ScHfIrAg (F4̄3m); DFT-r2SCAN; volume 18.2 Å³ per atom
RbCuTe (P6̄m2); DFT-PBEsol; directionally averaged hole effective mass (harmonic mean) 0.246 m0; isotropic shear modulus μ (Hill approximation) 19.40 GPa; Young's modulus (Voigt–Reuss–Hill average) 48.51 GPa; elastic constant C11 84.27 GPa; elastic constant C12 33.54 GPa
InAlSb2 (P4/mmm); optB88-vdW; volume 26.2 Å³ per atom
Mg₂Pd₃Sb (P3̄m1), -1.2% (0001) biaxial strain; DFT-r2SCAN; D(E) averaged from about 0.2 eV below to about 0.2 eV above EF 0.325 states/eV per atom; E_strain 3.352 meV atom⁻¹; mean in-plane stress σ∥ (positive = tensile) -2.765 GPa
CdAl₄P₄Se (R3m); DFT (LDA); CBM effective mass 0.34 m0
Ba₄Sr₆PdPt (C2/m); DFT-HSE06; calculated Eg 0.00 eV
CsCl-type AuMg, +0.75% (001) biaxial strain; DFT-HSE06 (remark: doubtful: the k-mesh, or the interpolation on it, may be too coarse); min. optical phonon freq. at Γ (imag. as negative) 193.0 cm-1
In4SbP3 (Cm); SevenNet-0 (machine-learned potential) (remark: without LO-TO splitting); highest-frequency Γ mode without LO–TO splitting 286 cm-1
ZrPt₂SSe₅ (Cm); rVV10; formation enthalpy -0.65 eV atom⁻¹
LaLuCu₂O₂S₂ (P4mm); SevenNet-0 (machine-learned potential); min. optical phonon freq. at Γ (imag. as negative) 28.88 cm-1
BaMg₃Te₄ (Pm3̄m); DFT-PBEsol; formation enthalpy -0.84 eV atom⁻¹
ScAu4In (Cmmm); DFT-PBEsol (remark: without LO-TO splitting); highest-frequency Γ mode without LO–TO splitting 219 cm-1
YLuAl2 (P4/mmm); DFT-PBEsol; D(E) averaged from about 0.4 eV below to about 0.4 eV above EF 0.436 states/eV per atom; highest Γ-point phonon frequency of the simulation cell 297.2 cm-1; YAl–LuAl mixing energy (Pm3̄m endmembers as reference) 7.049 meV atom⁻¹
NiPt₂ (I4/mmm); DFT-PBEsol (remark: without LO-TO splitting); highest-frequency Γ mode without LO–TO splitting 249 cm-1
In₃GaSb₄ (P4̄m2); r2SCAN+SOC; calculated Eg 0.00 eV
β1-Cu₃Al (Fm3̄m); EAM (force field) (remark: without LO-TO splitting); highest-frequency Γ mode without LO–TO splitting 391 cm-1
Sn₆STe₅ (P3̄m1), 3 GPa; DFT-PBEsol; volume 28.1 Å³ per atom
Sb₃AlN₃P (P3m1), fixed In₃AlN₃P cell; DFT-r2SCAN (remark: without LO-TO splitting); highest-frequency Γ mode without LO–TO splitting 575 cm-1
3R-molybdenum diselenide; rev-vdW-DF2; calculated Eg 0.85 eV [measured: MoSe2 (3-layer polytype, R3m): optical gap = 1.51 eV (nanostructure, 2 layers, photoluminescence)]
Li₄AgAu₃Se₄ (C2/m); DFT-PBEsol; directionally averaged hole effective mass (harmonic mean) 0.627 m0; isotropic shear modulus μ (Hill approximation) 6.09 GPa; Young's modulus (Voigt–Reuss–Hill average) 17.14 GPa; isotropic Poisson ratio (VRH) 0.408; polycrystalline longitudinal elastic wave velocity vl 2.394 km/s
scandium sesquisulfide (C2/m); r2SCAN0; calculated smallest direct gap 3.479 eV [measured: Sc2S3 (Fddd): optical gap = 2.53 eV (at an unstated temperature, by diffuse reflectance, on a powder)]
W₂Mo₂Si₇Ge (I4mm); DFT-PBEsol; min. optical phonon freq. at Γ (imag. as negative) 152.0 cm-1
Pt₃InC (Pm3̄m); DFT-r2SCAN; min. optical phonon freq. at Γ (imag. as negative) -72.60 cm-1
Hf₂ZrSe₂Te₄ (P3m1); rVV10; D(E) averaged from about 0.2 eV below to about 0.2 eV above EF 0.235 states/eV per atom; isotropic shear modulus μ (Hill approximation) 19.42 GPa; Young's modulus (Voigt–Reuss–Hill average) 48.01 GPa; elastic constant C11 79.02 GPa; elastic constant C12 16.85 GPa; elastic constant C13 13.21 GPa